DFT results

GdRh₂Si₂ (#139) by r2SCAN => formation enthalpy -1.17 eV atom⁻¹
tungsten(VI) oxytetrafluoride (#2) by r2SCAN0 => volume per atom 14.8 Å3/atom; vs observed: WOF4 (C2/m): volume = 14.86 Å³/atom (diffraction)
1T-hafnium(IV) telluride by MS2 => longitudinal wave velocity vl 2.27 km/s, shear wave velocity 1.49 km/s, TD 149 K
Cu₆La₄MnS₁₀ (#2) by SCAN => cell parameter a 6.590 Å, b 7.285 Å, cell parameter along the c axis 8.815 Å, angle between the b and c axes 83.54 °, beta 74.24 °, angle between the a and b axes 89.80 °